Calculated properties

Q: What does r2SCANh give for Cu3SiSe3 [R-3]?
A: The calculated minimum vertical gap between the valence and conduction bands is 2.34 eV, the calculated band-gap energy (incl. SOC) is 2.03 eV, the theoretical density is 5.14 g/cm3 and the signed distance to the hull of all other phases (positive above) is 109 meV atom⁻¹.

Q: What does HSE06+D3 give for HfTi3O8 [No. 8]?
A: The calculated minimum vertical gap between the valence and conduction bands is 4.24 eV, the theoretical density is 5.29 g/cm3 and the signed distance to the hull of all other phases (positive above) is 40 meV atom⁻¹.

Q: What does r2SCANh give for SrTeO3 [P21/c]?
A: The calculated minimum vertical gap between the valence and conduction bands is 4.70 eV, the theoretical density is 5.13 g/cm3 and the signed distance to the hull of all other phases (positive above) is 31 meV atom⁻¹.
As measured, SrTeO3 (phase not stated) has a density of 4.82 g/cm³.

Task: estimate the HSE06 result for K2SeS4 [No. 15].
Answer: calculated minimum vertical gap between the valence and conduction bands 2.09 eV

Task: estimate the HSE06 result for kesterite Cu2ZnGeSe4.
Answer: calculated minimum vertical gap between the valence and conduction bands 1.05 eV and calculated band-gap energy (incl. SOC) 0.98 eV
In the lab, it shows a band gap of 1.38 eV (powder, diffuse reflectance).

Q: What does HSE06 give for AgI [No. 186]?
A: The calculated minimum vertical gap between the valence and conduction bands is 2.50 eV.
In the lab, AgI (wurtzite, P63mc) shows a band gap of 2.8 eV (300 K).

Task: estimate the r²SCAN result for Mg3MoO2N2 [No. 194].
Answer: calculated minimum vertical gap between the valence and conduction bands 2.23 eV

Task: estimate the HSE06 result for Tl2PdAs4Se8 [No. 8].
Answer: calculated minimum vertical gap between the valence and conduction bands 1.70 eV and calculated band-gap energy (incl. SOC) 1.49 eV